Simulation summary

[PBEsol] Gd2SiMoO8 (I-4, no. 82), -0.75% equibiaxial strain in (001): theoretical E_gap = 2.32 eV
[HSE06@PBE] Mo2S3Te (P3m1, no. 156): theoretical E_gap = 0.84 eV
[optB88-vdW] half-Heusler TiCoSb (F-43m, no. 216), uniaxial [110] strain of +2.4%: theoretical E_gap = 0.93 eV
[HSE06@PBE] stishovite (SiO2): theoretical E_gap = 7.16 eV; vs experimental value: optical gap = 8.75 eV (single crystal, 290 K, optical absorption threshold)
[HSE06@PBE] BeZn2S2Se (Imm2, no. 44): theoretical E_gap = 3.79 eV
[r2SCAN] CuAu-ordered InGaP2 (P-4m2, no. 115): theoretical E_gap = 1.42 eV; vs experimental value: Ga0.5In0.5P (alloy, F-43m): band gap = 1.9 eV (298 K, direct, random alloy (disordered Ga/In))
[PBEsol] FeCoNiPt (P4/mmm, no. 123): theoretical E_gap = 0.00 eV
[HSE06@PBE] SnPt2S6 (P-31m, no. 162), under biaxial strain of +2% in the (0001) plane, other dimensions fixed: theoretical E_gap = 1.42 eV
[HSE06] demicheleite-(Cl) (BiSCl) (Pnma, no. 62), pressure: 1.5 GPa: theoretical E_gap = 2.48 eV; vs experimental value: BiSCl (Pnma) at ambient pressure: band gap = 1.89 eV (experimental value quoted from Springer Materials)
[r2SCAN] HfGeSi2O8 (Pmm2, no. 25): theoretical E_gap = 3.91 eV
[HSE06@PBE] MgAl2O4 (R3m, no. 160): theoretical E_gap = 6.43 eV
[PBE] CaTaSbO6 (F-43m, no. 216): theoretical E_gap = 3.23 eV
[HSE06] TiSnS2Se2, 2D sheet, cell parameters taken from HfSnS2Se2: theoretical E_gap = 0.00 eV
[r2SCAN+rVV10] InBN2 (Cmm2, no. 35): theoretical E_gap = 0.26 eV
[RPBE] Si3GeSn2 (Imm2, no. 44), -1% equibiaxial strain in (001): theoretical E_gap = 0.00 eV
[PBE] Ti4Co5Pt (P4/mmm, no. 123), +3% equibiaxial strain in (001): theoretical E_gap = 0.00 eV
[LAK] Pb2AsNbO6 (Pmm2, no. 25): theoretical E_gap = 0.00 eV
[GW (G0W0@PBE)] wurtzite ZnO: theoretical E_gap = 2.02 eV; vs experimental value: band gap = 3.4 eV (298 K)
[revTPSS] InGa4PSb4 (R3m, no. 160), +3% equibiaxial strain in (10-10): theoretical E_gap = 0.00 eV
[PBEsol] Pt3SSe5, 2D sheet, cell parameters taken from Sn3SSe5: theoretical E_gap = 1.22 eV
[PBEsol] LaBaPI2 (P-6m2, no. 187), pressure: 6 GPa (remark: doubtful: the gap is so narrow that the bands may be crossed or inverted): theoretical E_gap = 0.14 eV
[HSE06@PBE] PbPTe3, 2D sheet: theoretical E_gap = 1.46 eV
[r2SCAN] gamma-Si3N4 (Fd-3m, no. 227): theoretical E_gap = 4.01 eV; vs experimental value: band gap = 4.8 eV (cubic spinel, powder, soft X-ray absorption and emission spectroscopy)
[GW (G0W0@PBE)] MgZnF4 (Cmmm, no. 65), -2.25% equibiaxial strain in (001): theoretical E_gap = 9.07 eV